## niobium ditelluride (NbTe$_{2}$) (space group P$\bar{3}$m1)
r²SCAN+D4 results
average volume per atom: 28.2 Å³ per atom
observed: NbTe2 (C2/m): volume = 26.20 Å³/atom (diffraction)